Calculations on zincblende GaAs in F-43m, no. 216 with HSE06@PBE yield a calculated direct gap E_g,dir of 1.230 eV. In the lab, GaAs (F-43m) shows a band gap of 1.43 eV (bulk).

Calculations on Sc2GaP3 in P-6m2, no. 187 with DFT (r2SCAN) yield a formation enthalpy of -0.96 eV/atom.

Calculations on AuAlO2 in P4/mmm, no. 123 with DFT-LDA (remark: doubtful) yield a mean density of states in a window of roughly ±0.2 eV centred on E_F of 0.313 states/eV per atom.

Calculations on CdTeMoO6 in P-42_1m, no. 113 ((001) in-plane biaxial strain of -3%) with rev-vdW-DF2 yield an effective mass of electrons of 1.36 m_e.

Calculations on MnPbO4 in Cmmm, no. 65 with mBJ yield an effective mass of electrons of 0.24 m_e.

With DFT (PBEsol), we obtain for BiAlPAs in P3m1, no. 156 an average volume per atom of 27.3 Å³/atom.

Calculations on TaVO4 in Cmmm (spins ferromagnetic) with DFT (PBE) yield a formation enthalpy of -2.58 eV/atom.

Calculations on CdCrO2 in Cmmm, no. 65 with DFT (PBEsol) (remark: doubtful: it includes the strain energy of another functional's geometry) yield a formation enthalpy of -1.11 eV/atom.

With PET-MAD-S 1.6 (machine-learned potential), we obtain for RhPtAl2 in P4/mmm, no. 123 ((001) in-plane biaxial strain of -0.75%) (remark: without LO-TO splitting) a top zone-centre optical mode of 393 cm⁻¹.

Calculations on HfTi3Si3Ge in Pm, no. 6 ((010) in-plane biaxial strain of +1.6%) with DFT (PBE) yield a calculated electronic band gap of 0.00 eV.

With DFT (PBE), we obtain for MgSnO3 in Cm, no. 8 a formation enthalpy of -1.91 eV/atom.

With DFT (PBE), we obtain for SrSi2 in P-3m1 a mass per unit volume of 3.370 g/cc, a mean nearest-neighbour (NN) spacing of 2.679 Å, a cell length a of 3.986 Å, a unit-cell parameter c of 5.148 Å and a mean Sr-site bond distance (CN = 6) of 3.169 Å. When SrSi2 (cubic, P4332) is measured, the density is 3.35 g/cm³.

Calculations on GaSe in P-6m2 with PET-OMAD-S+D3(BJ) (machine-learned potential) yield an average volume per atom of 22.9 Å³/atom. Experimentally, it has a volume of 24.14 Å³/atom (diffraction).

With PET-OMAD-S+D3(BJ) (machine-learned potential), we obtain for InGaSe2 in P-3m1, no. 164 a K_0 of 36 GPa.

Calculations on MgCd2Se3 in P3m1 with r2SCAN+D4 yield an average volume per atom of 27.7 Å³/atom.

With GFN1-xTB (tight binding), we obtain for GeSi3C4 in Cm, no. 8 an average volume per atom of 11.5 Å³/atom.